DFT results

hexagonal Lu₅In₃ (P6₃/mcm) was studied in BEEF-vdW, with its ensemble's spread, where its E_form equals -0.3 eV per atom.

Within PBE0, monoclinic BeAlSiO₄(OH) (P2₁/c) is found to have a calculated E_g of 8.3 eV.

Na2WO4 (Fd-3m) was studied in HSE06, where its E_form equals -2.2 eV per atom. In experiments on Na2WO4 (Fd-3m), the formation enthalpy is -2.293 eV/atom (298 K).

BaGa4Se7 (Pc) was studied in rev-vdW-DF2, where its lattice parameter a equals 7.691 Å, its lattice constant b equals 6.564 Å, its c lattice constant equals 14.770 Å and its β equals 121.14 °. In the lab, it shows a = 7.625, b = 6.511, c = 14.702 Å (X-ray diffraction, on the paper's own axes).